DFT results

- Mo$_3$N$_2$S$_6$ [Amm2]: DD-r2SCANH with spin-orbit coupling computed VBM–CBM gap 2.29 eV
- hexagonal Laves phase Mn$_2$Co$_3$Ge: r2SCAN meta-GGA magnetization M 2.13 Bohr magnetons per atom
- Ca3Ga3TaSi2O14 [P321]: r2SCAN meta-GGA ΔH$_f$ -2.91 eV per atom
- dilithium imide [Cmcm]: PET-MAD, harmonic (on a structure that the potential relaxed and DFT didn't) MLIP-predicted lowest ω$_{opt}$(Γ) (< 0 if imaginary) 180 cm-1, highest zone-centre mode wavenumber from an ML force field neglecting LO/TO splitting 3323 cm-1, MLIP-predicted frequency of the softest cell-doubling mode (negative for an unstable mode) 118 cm-1, MLIP minimum phonon frequency ω$_{min}$ (negative if imaginary, otherwise 0) 0 cm-1, highest phonon wavenumber calculated with a machine-learning force field 3345 cm-1, mean phonon frequency ⟨ω⟩ (MLIP) 708 cm-1; vs experiment: Li2NH (low-temperature ordered anti-fluorite superstructure, Fd-3m): highest zone-centre phonon 3180 cm⁻¹ (powder, Raman microscopy)
- Sr5Ge3 [I4/mcm], (112) surface, another cut: DFT (PBE) surface energy γ 0.57 J m⁻²
- InSe with 10% GaSe, doped with 10^16.65 cm⁻³ Cd, grown at 650 °C with anion share 0.75: r2SCAN base-10 logarithm of the hole concentration per cm³ 16.59, log₁₀(solubility/cm⁻³) 18.14, supersaturation of the dopant -0.331 eV
- Rb$_2$Zr$_{11}$NbTe$_8$ [Cmmm]: r2SCAN meta-GGA density 5.84 g/cm3, energy above the convex hull of competing phases -1 meV per atom, E$_{coh}$ 4.89 eV per atom, electronic density of states at the Fermi level N(E$_F$) 0.45 per eV per atom
- Ca3PF3 [Pm-3m]: r2SCAN+rVV10 mean atomic volume 20.6 Å³/atom